Simulation summary

Within PET-OMat-S (machine-learned potential), a PtNiGe<sub>2</sub>(100) slab (Pmn2<sub>1</sub>) (slab thickness = 7.2 Å) is found to have a γ<sub>surf</sub> of 1.12 J/m².
Substitutional Ta on the Mo site in W<sub>2</sub>MoS<sub>6</sub> (P1) (site fraction 1/4) was studied in LDA (remark: doubtful: it includes the strain energy of another functional's geometry), where its substitution energy equals -0.52 eV.
Within PBE, ordered W<sub>0.5</sub>Mo<sub>0.5</sub>S<sub>2</sub> (Cm) (remark: doubtful) is found to have an effective mass of electrons of 0.64 m_0.
Within PBE, an ordered GeS<sub>0.5</sub>Te<sub>0.5</sub>(010) slab (Cm) (slab thickness = 10.1 Å) is found to have an E<sub>vac</sub> − E<sub>CBM</sub> of 4.11 eV.
A neutral Cu-on-Al antisite in AlCu (C2/m) (36-atom supercell, Al-rich conditions) was studied in PBE, where its energy of formation equals 0.09 eV.
a D03 TaW<sub>3</sub>(110) slab (slab thickness = 6.7 Å) was studied in PBEsol, where its E<sub>vac</sub> − E<sub>F</sub> equals 4.91 eV.
The (100) surface of Ga2AlAsSb2 (Imm2) (8.6 Å film) was studied in r2SCAN, where its E<sub>vac</sub> − E<sub>CBM</sub> equals 4.14 eV.
Within LDA, a Co<sub>3</sub>Se<sub>4</sub>(001) slab (C2/m) (slab thickness = 5.3 Å) is found to have a γ<sub>surf</sub> of 1.06 J/m².
Within PBE, a rock-salt PbSe(110) slab (Fm-3m) (slab thickness = 8.8 Å) is found to have a γ<sub>surf</sub> of 0.25 J/m².
Within PBEsol, RuCo3Si4 (R3) is found to have a highest spin magnetic moment among all atomic sites of 0.254 Bohr magnetons.
Within HSEsol, Tl substituting for Cd in CdZnTe2 (P3m1) (1 in 9) is found to have a highest spin magnetic moment among all atomic sites of 0.149 Bohr magnetons.
breithauptite (NiSb) (P63/mmc) was studied in revPBE, where its cell volume per atom equals 17.9 Å³ per atom. Experiment gives it a volume of 17.28 Å³/atom (diffraction).